crystal  symmetry  case  method  remark  result  lab value
Cu$_3$Ag$_2$Co$_3$  P3m1, No. 156  -  HSE06  -  density of electronic states g(E) within roughly 0.2 eV on either side of the Fermi level 0.299 states/eV per atom; spin polarisation of the electronic states near the Fermi level -22.11 %; largest local magnetic moment (spin contribution) 2.263 Bohr magnetons  -
HP3-silicon disulfide  -  -  PET-OMAD-S (machine-learned potential)  -  G$_{VRH}$ 14.93 GPa; aggregate Young's modulus Y (VRH) 37.04 GPa; C$_{11}$ 49.49 GPa; C$_{12}$ -5.23 GPa; C$_{13}$ 26.58 GPa; C$_{33}$ 46.04 GPa  -
L12 titanium trialuminide  -  +1% uniaxial strain parallel to [110]  MEAM (force field)  without LO-TO splitting  maximum zone-center phonon frequency (no LO-TO splitting) 374 cm-1  -
ZnHg$_2$Cd$_2$S$_5$  I$\bar{4}$m2, No. 119  -1.5% isotropic strain within the (001) plane  vdW-DF-cx  -  strain energy 1.361 meV per atom; average of the two in-plane principal stresses (tension taken as positive) -0.622 GPa  -
AgBS$_2$  C2/c, No. 15  -3% isotropic strain within the (001) plane  LDA  -  strain energy 11.58 meV per atom; average of the two in-plane principal stresses (tension taken as positive) -3.428 GPa  -
GaMg$_3$La$_4$  R$\bar{3}$m, No. 166  -1.5% uniaxial strain parallel to [1$\bar{1}$00]  HSEsol  -  average volume per atom 29 Å3/atom  -
Ir$_3$W  Pm$\bar{3}$m, No. 221  -  HSE12  -  average volume per atom 14 Å3/atom  Ir3W (P63/mmc): volume 14.35 Å³/atom (diffraction)
Mg5PdAl  P4/mmm  -  SG4  -  average volume per atom 20 Å3/atom  -
Ga$_3$InAs$_3$N  Pm, No. 6  +1.2% uniaxial strain parallel to [001]  r2SCAN  -  first-shell N bond distance (max.) 1.975 Å; average transverse strain -0.280 %  -
SnAlMn  Pnma, No. 62  +1.6% isotropic strain within the (001) plane  HSE06  -  average volume per atom 15 Å3/atom  -
SnSi3  P-3m1  at 1.5 GPa  PBEsol  without LO-TO splitting  maximum zone-center phonon frequency (no LO-TO splitting) 475 cm-1  -
AgGaTe2  P-4m2  -  HSE06  -  theoretical band gap 0.5 eV  AgGaTe2 (chalcopyrite, I-42d): band gap 1.32 eV (direct)
rutile magnesium fluoride  P4$_2$/mnm, No. 136  -  HSE06  -  theoretical band gap 9.4 eV  band gap 12.2 eV
Zn$_8$PdNi$_3$  Pm$\bar{3}$m, No. 221  -  WC  doubtful  density of electronic states g(E) within roughly 0.4 eV on either side of the Fermi level 0.395 states/eV per atom  -
BaSr2Zn  I4/mmm  -  PET-OMat-S (machine-learned potential)  -  ΔE$_f$ -0.1 eV per atom  -
LiFeTi2O6  R3  -  rigid-ion Morse (force field)  not the ground state; without LO-TO splitting  maximum zone-center phonon frequency (no LO-TO splitting) 832 cm-1  -